r2SCAN+rVV10 gives Cl3ITc (Cc) a V/N of 28.1 Å³/atom. r2SCAN gives B4H16NaYb (C2/c) a V/N of 10.1 Å³/atom. When B4H16NaYb (Cmcm) is measured, the volume is 10.47 Å³/atom (293 K, diffraction). r2SCAN predicts that LaYSc3 (C2/m) has a V/N of 28.9 Å³/atom. r2SCAN gives Ba3LiO9Re2 (P-3m1) a V/N of 13.3 Å³/atom. r2SCAN gives BaAg2GeAs (I4mm) a V/N of 23.2 Å³/atom. r2SCAN predicts that AgBCaNi3 (P6/mmm) has a V/N of 13.6 Å³/atom. r2SCAN gives InLa2Zn7 (P-4m2) a V/N of 20.2 Å³/atom. r2SCAN gives BaCoIn6 (P4/mmm) a V/N of 26.3 Å³/atom. r2SCAN predicts that Ge3PtSr3 (C2/m) has a V/N of 26.0 Å³/atom. r2SCAN gives As2Pd2Yb (I4/mmm) a V/N of 18.6 Å³/atom. r2SCAN predicts that B6Ta4V (Cmmm) has a V/N of 10.3 Å³/atom. r2SCAN+rVV10 predicts that Na3NbSe4 (P-43m) has a V/N of 44.0 Å³/atom. r2SCAN+rVV10 predicts that Cl4NaRb2Tl (P2/m) has a V/N of 31.0 Å³/atom. r2SCAN gives CaCd3F8 (Pm-3m) a V/N of 13.1 Å³/atom. r2SCAN+rVV10 predicts that Br2La2Pt (R-3m) has a V/N of 31.6 Å³/atom. r2SCAN+rVV10 gives Ba4OSb2 (P2_1/m) a V/N of 37.6 Å³/atom. Measurements on Ba4OSb2 (I4/mmm) find a volume of 33.55 Å³/atom (diffraction). r2SCAN gives Al2F7Rb (P2/m) a V/N of 14.0 Å³/atom. r2SCAN predicts that CPRu2Tb (Cmcm) has a V/N of 14.6 Å³/atom. r2SCAN predicts that Ba6Pd3Rh (P2_1/c) has a V/N of 37.0 Å³/atom. r2SCAN+U predicts that CuHgO4Pb (Imma) has a V/N of 13.8 Å³/atom. r2SCAN gives Mg3YZn8 (P3m1) a V/N of 16.8 Å³/atom. r2SCAN predicts that AsB2Nb4Sn (P-6m2) has a V/N of 15.7 Å³/atom. r2SCAN gives PdPt3Sr4 (Pmm2) a V/N of 26.6 Å³/atom. r2SCAN predicts that GeTa2V3 (P6_3/mmc) has a V/N of 14.9 Å³/atom.